DFT results

According to PET-OMat-S (machine-learned potential), trigonal Al₂AsInP₂ (P3m1, no. 156) has an elastic constant C44 of 31.96 GPa.
According to PBE+U, a two-dimensional crystal of Br₂CdCl₂Mn has a computed band-gap energy of 3.14 eV.
According to rev-vdW-DF2, a two-dimensional crystal of alpha-GeSe (2-layer) has a CBM depth below vacuum of 3.72 eV. As measured, GeSe (Pnma) has an electron affinity of 4.27 eV (ionisation energy less the band gap).
At the GGA-PBEsol level, CoCu (P-6m2) shows a magnetization M of 0.82 Bohr magnetons per atom.